Computed values

compound, symmetry, system, theory, remark, result, experimental value
M'-YTaO4, P2/c, "(010) surface, 16.6 Å film", LDA, -, E_vac − E_CBM 3.8 eV, -
GePtSiZr, Pmn21, -, r2SCAN, doubtful: it includes the strain energy of another functional's geometry, energy relative to the composition-weighted average of ZrPtSi2 and ZrPtGe2 in their Pmn21 forms 17.12 meV/atom, -
α-BrHfN, -, "atomically thin sheet, 2 monolayers", optB88-vdW, -, theoretical smallest valence-to-conduction band gap at the same k-point 2.072 eV, -
Cr2O5, Pmmn, "atomically thin sheet, layer number N = 1", rev-vdW-DF2, doubtful, E_vac − E_CBM 6.3 eV, -
PtSnTe4, C2/m, -, r2SCAN, doubtful: it includes the strain energy of another functional's geometry, heat of formation -0.2 eV/atom, -
vacancy-ordered double perovskite Cs2SnCl6, Fm-3m, "(111) surface, 11.9 Å film", HSE06@PBE, -, theoretical smallest valence-to-conduction band gap at the same k-point 4.176 eV, "bulk Cs2SnCl6 (vacancy-ordered double perovskite, Fm-3m): band gap = 3.9 eV"
AgCa2Ge, Amm2, "(010) face, film 3.9 angstroms in thickness", PBEsol, -, E_surf 0.7 J/m^2, -
NbSe4W, C2/m, "atomically thin sheet, layer number N = 1", PBE+D3(BJ), -, mean nearest-neighbour distance 2.552 angstrom; distance between the outermost atomic planes 3.437 angstrom; unit-cell edge length a 3.364 angstrom; length of lattice vector b 5.828 angstrom, -
AlGaIn2O6, P-6m2, "neutral Li_i, vs. pure elements, 30 atoms/cell", PBEsol, -, E_f 0.4 eV, -
Cl2N2SnZr, -, atomically thin sheet, BLYP, -, E_vac − E_CBM 5.7 eV, -
B2 MgSc, Pm-3m, "(110) surface, 5.0 Å film", LDA, -, E_surf 1.1 J/m^2, -
SiGe, Cm, "Bi substituting for Ge (next to 1 Ge and 3 Si), under -1% of biaxial strain in the (10-10) plane ({211} on the underlying cubic axes), 1 in 27", WC, doubtful: it includes the strain energy of another functional's geometry, ΔE_sub 1.5 eV, -
C3Si8Sn, C222, -, PBEsol, -, cell volume per atom 15 Å3/atom, -
AlAs2Ga, P3m1, "(11-20) face, film 16.0 angstroms in thickness", LDA, doubtful: it includes the strain energy of another functional's geometry, E_surf 0.8 J/m^2, -
AgO3Ta, R-3c, "(11-20) face, film 10.9 angstroms in thickness", PBEsol, -, theoretical Eg 1.9 eV, -
rhombohedral MoS2, -, -, optB86b-vdW, -, hole effective mass (harmonic mean over directions) 0.683 m_0, "MoS2 (2H, P63/mmc): hole mass = 0.8 m_e (in the basal plane, 20 K, ARPES)"
Pb2Be2MgS5, C2/m, "(100) surface, 12.9 Å film", PET-OMAD-S (machine-learned potential), -, E_surf 0.1 J/m^2, -
Al2N5Sc3, I4/mmm, "(110) face, film 8.7 angstroms in thickness", PBEsol, -, E_surf 1.1 J/m^2, -
Ag2Cl5Na3, C2/m, -, SevenNet-l3i5+D3(BJ) (machine-learned potential), -, lowest zone-center optical phonon frequency (negative if imaginary) 44.35 cm-1, -
GaO3Sc, C2/m, -, MACE-MPA-0+D3(BJ) (machine-learned potential), -, lowest zone-center optical phonon frequency (negative if imaginary) 94.21 cm-1, -
In2SeTe, P63mc, "atomically thin sheet, layer number N = 1", PBEsol+D3, -, heat of formation -0.3 eV/atom, -
F2H2KRb3, I4/mmm, "neutral v_Rb (next to 4 F and 2 H), vs. pure elements, 32 atoms/cell", PBE+D3(BJ), doubtful: it includes the strain energy of another functional's geometry, E_f 3.4 eV, -
Cl2Zn, Pna21, "(100) face, film 12.8 angstroms in thickness", LDA, -, E_vac − E_CBM 4.3 eV, -
LaCu3Ni2, Cmmm, -, PET-OMat-S (machine-learned potential), -, polycrystalline transverse sound velocity 2.396 km s⁻¹; θD^el 323.7 K, "LaCu3Ni2 (Haucke compound, P6/mmm): Debye temperature = 322.9 K (polycrystal, calorimetric, low-temperature calorimetry)"